First-principles data

RuInPb (space group Imma, no. 74); r2SCAN (remark: doubtful: the cell and its end members may not have kept one structure); ΔH_mix relative to RuIn2 (P4/mmm) and RuPb2 (P4/mmm): 24.83 meV per atom
LiLuC2O6 (space group R-3, no. 148), Ti_Lu, site fraction 1/4; r²SCAN+rVV10; net spin magnetic moment per cell: 1 μB; largest atomic spin magnetic moment: 0.805 μB
Hf2NiSi3 (space group Fmmm, no. 69), V_Ni[0], 36-atom supercell; r2SCAN; near-Fermi-level density of states (DOS, window half-width ≈ 0.4 eV): 0.250 states/eV per atom
ordered TiTe1.5Se1.5 (space group Pm, no. 6); r²SCAN+D3(BJ); formation enthalpy: -0.8 eV/atom
Sr4SbP2 (space group I-42d), neutral Xe interstitial, 28-atom cell; r2SCAN (remark: doubtful: the cells may differ in a second way, such as a distortion that only some of them made, so their differences needn't come from the stated change); near-Fermi-level density of states (DOS, window half-width ≈ 0.4 eV): 0.011 states/eV per atom
Ir4Pt5 (space group I4/mmm, no. 139); PBEsol; bulk modulus K: 323 GPa
NiGeO3(11-20) (space group R-3, no. 148), 7.4 Å thick film; HSE03; VBM depth below vacuum: 7.9 eV
LiLuTe2(11-20) (space group R-3m, no. 166), 6.3 Å thick film; LDA; VBM depth below vacuum: 4.7 eV
LaGa6Al (space group P4/mmm, no. 123), Ni_Al, site fraction 1/4; optPBE-vdW (remark: doubtful: it includes the strain energy of another functional's geometry); substitution energy E_sub: -1.0 eV
Ti3In2(0001) (space group R-3m, no. 166), 4.9 Å thick film; HSE12s; near-Fermi-level density of states (DOS, window half-width ≈ 0.2 eV): 0.544 states/eV per atom; near-E_F spin polarization: 61.22 %; largest atomic spin magnetic moment: 1.409 μB
ordered Cd0.5Hg0.5S (space group I-42d, no. 122), V_S[0], 32-atom supercell; vdW-DF2; calculated largest eigenvalue gap in the neighborhood of the Fermi level: 0.849 eV; calculated energy of the lowest unoccupied state relative to the highest occupied state: 0.849 eV
Co9Se8 (space group I4/mmm, no. 139), Co_i[0], supercell size: 34 atoms, chemical potential limit: Co-rich; PET-OMat-S (machine-learned potential); E_form: 1.2 eV
RbC (space group Pnma), neutral He interstitial, 32-atom cell; HSE06; maximum host-atom displacement: 0.137 angstrom
TiMnSe4 (space group C2/m, no. 12), two-dimensional crystal, 2L; vdW-DF; electron work function: 5.5 eV
VCr2Mn (space group F-43m, no. 216); rMS-RPBEl (remark: doubtful); near-Fermi-level density of states (DOS, window half-width ≈ 0.2 eV): 0.258 states/eV per atom; ⟨v_F⟩: 3.063 10⁵ m/s; largest atomic spin magnetic moment: 2.663 μB
Ti3SiGe5 (space group C2, no. 5); HSE06; calculated band gap: 0.0 eV
Co6Al5CdSi3 (space group P31m, no. 157), distant pair; HSE06 (remark: doubtful: it includes the strain energy of another functional's geometry); pair interaction energy E_int (negative values indicate attraction): -0.075 eV
Pd2Si (space group P31m), Sb substituting for Si (site 2 of 2), 1 in 9; PBEsol; substitution energy E_sub: 0.9 eV
Co2InAg3Cu4 (space group Amm2, no. 38); PBEsol; mean In–neighbor distance (12 nearest neighbors): 2.829 angstrom
ZnAl2Se4 (space group I41/amd), Te substituting for Se, 1 in 32; HSE06; calculated largest eigenvalue gap in the neighborhood of the Fermi level: 2.266 eV; calculated energy of the lowest unoccupied state relative to the highest occupied state: 2.266 eV; vs expt.: undoped ZnAl2Se4 (I-4): band gap = 3.52 eV (13 K, optical energy gap)
VNi5 (space group Cmmm, no. 65); PBEsol; near-Fermi-level density of states (DOS, window half-width ≈ 0.4 eV): 1.127 states/eV per atom
ordered Ge0.75Si0.25(010) (space group Pmm2, no. 25), H-capped slab of thickness 6.5 Å; r²SCAN+D3(BJ); EA: 3.5 eV
Cu2ZnSiS3Te(010) (space group Cm, no. 8), 3.8 Å thick film; r2SCAN; EA: 3.7 eV
InCdBr3 (space group Pnma), (001) surface, 15.1 Å film; HISS; calculated minimum direct energy gap: 3.118 eV
NbOBrI2 (space group C2, no. 5); rVV10; VRH shear modulus G: 11.57 GPa; E_VRH: 29.24 GPa; Poisson's ratio (Voigt–Reuss–Hill average): 0.263
MnPt3O6 (space group Cmmm, no. 65), O_i[0], 30-atom supercell; HSEsol (remark: not the ground state); calculated largest eigenvalue gap in the neighborhood of the Fermi level: 1.053 eV; calculated energy of the lowest unoccupied state relative to the highest occupied state: 1.053 eV; net spin magnetic moment per cell: 15 μB; largest atomic spin magnetic moment: 4.382 μB
ZrNbSe4 (space group P2/m, no. 10); MACE-MPA-0 (machine-learned potential) (remark: doubtful: it includes the strain energy of another functional's geometry); formation enthalpy: -1.0 eV/atom
SrMg2P2 (space group P-3m1, no. 164); HSE06; volume per atom: 23 A^3/atom
ScCrS3 (space group R-3, no. 148), Sc_Cr[0], 30-atom supercell; LDA; net spin magnetic moment per cell: 15 μB; largest atomic spin magnetic moment: 2.635 μB
Hf4AuSnN2 (space group P-6m2, no. 187); PBEsol; bulk modulus K: 178 GPa
MgPbSe2(100) (space group C2/m, no. 12), 10.1 Å thick film; rVV10; VBM depth below vacuum: 4.2 eV
Cd3Se2Te (space group I-4m2, no. 119); PBEsol (remark: doubtful: it relaxed to a cell whose proportions differ from the given one's by over 8%); VRH shear modulus G: 14.63 GPa; E_VRH: 39.85 GPa; Poisson's ratio (Voigt–Reuss–Hill average): 0.362; isotropic aggregate V_P: 3.442 km/s; transverse elastic wave velocity in the polycrystal: 1.599 km/s; Θ_D (elastic): 172.3 K